Simulation summary

Crystal & Symmetry & Case & Method & Remark & VBM depth below vacuum [eV] & observed \\
\hline
BaZrO3 & R-3c & (10-10) surface, 6.8 Å film & HSE06 & - & 6.45 & - \\
ordered Sr$_{0.5}$Ca$_{1.5}$Ge & Pmc2$_{1}$, #26 & (010) slab, 9.0 Å film & HSE06 & - & 2.52 & - \\
CoTeO3 & Pnma & (001) surface, 7.9 Å film & r2SCAN+rVV10 & not the ground state & 5.34 & - \\
CdSe & P4$_{2}$/mnm, #136 & (001) slab, 8.6 Å film & HSEsol & - & 6.37 & CdSe (P63mc): ionisation energy = 6.62 eV (photoemission) \\
ZrSnS$_{2}$Se$_{2}$ & C2/m, #12 & nanosheet, 2 layers & HSE06+D3 & - & 6.69 & - \\
Ga$_{2}$AlBAs$_{4}$ & Cm, #8 & (010) slab, 7.7 Å film & r2SCAN+rVV10 & - & 5.31 & - \\
LaAuO & R-3m, #166 & (11-20) slab, 10.1 Å film & LDA & - & 4.08 & - \\
KHO & P21/c & (010) surface, 7.9 Å film & r2SCAN & - & 4.21 & - \\
ordered In$_{0.75}$Al$_{0.25}$As & P3m1, #156 & (11-20) slab, 6.3 Å film & r2SCAN & - & 5.50 & - \\
CaBiO$_{2}$I & I4mm, #107 & (100) slab, 9.9 Å film & r2SCAN+D3(BJ) & - & 4.31 & - \\
GeSc2Te4 & I-4m2 & (100) surface, 8.8 Å film & LDA & - & 5.10 & - \\
In4Se3S & Pm & sheet, 1 layer & r2SCAN+rVV10 & doubtful & 6.33 & - \\
ZnMoN$_{2}$ & P6$_{3}$/mmc, #194 & (11-20) slab, 4.3 Å film & r2SCAN+rVV10 & - & 4.40 & - \\
Al3AsSb2 & P63mc & (10-10) surface, 11.0 Å film & LDA & - & 4.98 & - \\
ScSbTe$_{3}$ & Pnma, #62 & (010) slab, 4.2 Å film & PBEsol & - & 5.50 & - \\
YScIn$_{2}$N$_{4}$ & P4mm, #99 & (110) slab, 4.7 Å film & HSE06 & - & 4.15 & - \\